With HISS, we obtain for orthorhombic MoRh₂ (space group Pnma) a calculated band gap of 0.0 eV. Measurements on MoRh2 (ε, hexagonal, P63/mmc) find a band gap of 0 eV (a metal, no gap).
Calculations on triclinic Fe₃Al₂Si₃ (space group P1̄) with PBE0 yield a calculated band gap of 1.7 eV. When it is measured, the band gap is 0.18 eV (polycrystal, Arrhenius plot of resistivity).
Calculations on a tetragonal Sc₅ZrIn₄(110) slab (space group P4/mmm) (4.6 Å thin film) with HSE12s yield a calculated band gap of 0.0 eV.
With HSE12, we obtain for monoclinic KCl₂ (space group C2/m) a calculated band gap of 4.8 eV.
With HSE06, we obtain for ZnInGaSnN4 (space group Pm) a calculated band gap of 0.7 eV.
With HSE06, we obtain for tetragonal YTi₂Rh₃ (space group P4/mmm) a calculated band gap of 0.0 eV.
Calculations on the (100) surface of TaGeSb (space group P4/nmm) (9.3 Å film) with HISS+SOC yield a calculated band gap of 0.0 eV.
With mTASK, we obtain for a tetragonal Li₂O(001) slab (space group P4₂/mnm) (13.8 Å thin film) (remark: doubtful: the result may have an error that comes from the set-up or the analysis) a calculated band gap of 4.7 eV. Experiment gives bulk Li2O (Fm-3m) a band gap of 8.0 eV.
Calculations on a cubic Ba₂As(110) slab (space group Fm3̄m) (8.2 Å thin film) with HSE06 yield a calculated band gap of 0.0 eV.
Calculations on a monoclinic W₂NiP₃(100) slab (space group C2/m) (6.1 Å thin film) with rev-vdW-DF2 yield a calculated band gap of 0.0 eV.
With GW (G₀W₀@r2SCAN), we obtain for monoclinic In₃Ga₃P₂Sb₂As₂ (space group C2) a calculated band gap of 0.7 eV.
With HSE06, we obtain for a monoclinic Pb₂CdSeTe₂(110) slab (space group C2/m) (4.2 Å thin film) a calculated band gap of 2.1 eV.